Simulation summary

HfZrCAs (space group P4/mmm)
functional: r²SCAN
θ$_D$^el: 452.9 K

AgBiTe2 (space group R-3m)
functional: GGA-PBEsol
θ$_D$^el: 171.5 K

CuRu3 (space group P4/mmm)
functional: GGA-PBE
θ$_D$^el: 457.4 K

CsAu3S2 (space group P-3m1)
functional: GGA-PBEsol
θ$_D$^el: 92.35 K

PtCd (space group P4/mmm)
functional: GGA-PBEsol
θ$_D$^el: 253.5 K

TiHfCN (space group P4/mmm)
functional: GGA-PBEsol
θ$_D$^el: 676.2 K

LaLuO3 (space group P-6m2)
functional: GGA-PBEsol
θ$_D$^el: 314.0 K

TiMo2 (space group P-3m1)
functional: r²SCAN
θ$_D$^el: 385.2 K

TiC (space group Fm-3m), on the lattice of ZrC
functional: GGA-PBEsol
θ$_D$^el: 633.7 K

HfNbSi2 (space group R-3m)
functional: GGA-PBEsol
θ$_D$^el: 349.6 K

Al$_2$NP (space group Pmc2$_1$)
functional: PET-OMat-S (machine-learned potential)
θ$_D$^el: 650.5 K

MgZn$_2$SSe$_2$ (space group I$\bar{4}$m2)
functional: GGA-PBEsol
θ$_D$^el: 276.0 K

B2 RuTi (space group Pm$\bar{3}$m)
functional: GGA-PBEsol
θ$_D$^el: 501.9 K

ZnCdTe2 (space group P-4m2)
functional: GGA-PBEsol
θ$_D$^el: 187.4 K

fluorite-type lanthanum dihydride
functional: r²SCAN
θ$_D$^el: 358.3 K
measured: Debye temperature = 348 K (calorimetric, low-temperature heat capacity)

InGaN2 (space group R3m), +3% uniaxial strain along [0001]
functional: GGA-PBEsol
θ$_D$^el: 459.4 K

NiSb (space group P63/mmc), on the lattice of NiAs
functional: GGA-PBEsol
θ$_D$^el: 397.2 K

lanthanum oxyselenide (space group P$\bar{3}$m1)
functional: PET-OMAD-S (machine-learned potential)
θ$_D$^el: 296.3 K

ordered Hg$_{0.5}$Zn$_{0.5}$S (space group P3m1)
functional: GGA-PBEsol
θ$_D$^el: 226.4 K

ordered AlP$_{0.5}$As$_{0.5}$ (space group P3m1)
functional: GGA-PBEsol
θ$_D$^el: 434.8 K

YScN$_2$ (space group P3m1)
functional: GGA-PBEsol
θ$_D$^el: 457.0 K

Ti$_2$NbVN$_4$ (space group Cmmm)
functional: GGA-PBEsol
θ$_D$^el: 834.7 K

Ir$_2$Sb (space group Fm$\bar{3}$m)
functional: GGA-PBEsol
θ$_D$^el: 268.7 K

HfSiC2 (space group P-4m2), +1.5% biaxial strain in the (001) plane
functional: GGA-PBEsol
θ$_D$^el: 356.1 K